DFT results

When AgPbF8 (silver lead fluoride) (space group #2) is calculated with HSE, the formation energy is -1.24 eV per atom. We ran GGA-PBE on AuUSe (gold uranium selenide) (space group #129) and found that its density is 12.45 g/cm³, its energy above competing phases is 72 meV/atom, its cohesive energy is 4.67 eV/atom and its states at Fermi level is 2.10 per eV per atom. When L12 Mg3In (space group Pm-3m) is calculated with r²SCAN, the theoretical band gap is 0.00 eV. Experiment gives it a band gap of 0 eV (AuCu3 type, a metal, no gap). When NaCl-type CuBr is calculated with rev-vdW-DF2, the net magnetic moment is 0.00 μB per atom. When RbNa2CoO4 (rubidium sodium cobalt oxide) (space group #121) is calculated with GGA-PBE, the theoretical least direct gap is 0.83 eV. We ran GGA-PBE on Ni3Pb2S2 (nickel lead sulfide) (space group #199) and found that its volume is 19.0 Å³ per atom. Experiment gives Ni3Pb2S2 (R-3m) a volume of 17.51 Å³/atom (diffraction). When LiB3 (space group R-3m) is calculated with r²SCAN, the shear modulus is 79 GPa and the Young's modulus is 197 GPa. We ran GGA-PBE on K2CuBi (space group Cmcm) and found that its net magnetic moment is 0.00 μB per atom. We ran HSE on TeSe2 (space group #164) and found that its theoretical least direct gap is 0.33 eV. We ran r²SCAN on LiCoO2 (lithium cobalt oxide) (space group #2) and found that its largest atomic moment is 2.29 μB and its magnetisation is 0.00 T. We ran r²SCAN+U on LiVWCl6 (lithium vanadium tungsten chloride) (space group #149) and found that its density is 3.66 g/cm³ and its energy above competing phases is 42 meV/atom. We ran r²SCAN on GdY2As2 (space group Immm) and found that its largest atomic moment is 7.16 μB, its magnetisation is 0.00 T, its size of the spin polarisation at Fermi level is 0.0 % and its lead of parallel spins over the best other order is -55.6 meV per magnetic atom.